## BaHfAs₂ [R-3m, No. 166], (11-20) slab, 4.0-Å-thick slab
hybrid DFT (HSE06) results
electron affinity: 2.57 eV

## La₂Se₃ [P2₁/m, No. 11], (110) slab, 11.3-Å-thick slab
DFT (r2SCAN) results
electron affinity: 4.11 eV

## HgZn₃S₄ [P3m1, No. 156], (11-20) slab, 5.8-Å-thick slab
DFT (r2SCAN) results
electron affinity: 3.85 eV

## MgCdZnTe₃ [Cm, No. 8], (010) slab, 6.7-Å-thick slab
hybrid DFT (HSE06) results
electron affinity: 3.21 eV

## Cs2SnCl2I2 [I4/mmm], (100) surface, 11.1 Å film
DFT (r2SCAN) results
electron affinity: 2.67 eV

## stibnite Sb₂S₃ [Pnma, No. 62], 2D sheet, 2 layers thick
r2SCAN+rVV10 results
electron affinity: 4.10 eV

## LiBa₂AgP₂ [P-6m2, No. 187], (11-20) slab, 6.7-Å-thick slab
DFT (PBEsol) results
electron affinity: 2.43 eV

## YCoSn [Pnma, No. 62], (100) slab, 3.6-Å-thick slab
DFT (r2SCAN) results
electron affinity: 3.37 eV

## Sc₂CrF₈ [C2/m, No. 12], (110) slab, 10.2-Å-thick slab
DFT (r2SCAN) results
electron affinity: 4.15 eV

## CaInO2Cl [C2/m], (100) surface, 5.4 Å film
HISS results
electron affinity: 4.49 eV

## TeO₃ [C2/m, No. 12], 2D sheet, 2 layers thick
N12-SX results
electron affinity: 6.07 eV

## MoTe₂ [P-6m2, No. 187], 2D sheet, 4 layers thick
DFT (PBEsol) results
electron affinity: 3.91 eV
experimental value: MoTe2 (P63/mmc): electron affinity = 4.14 eV (film, 5.6 nm, UPS valence edge combined with the Tauc gap)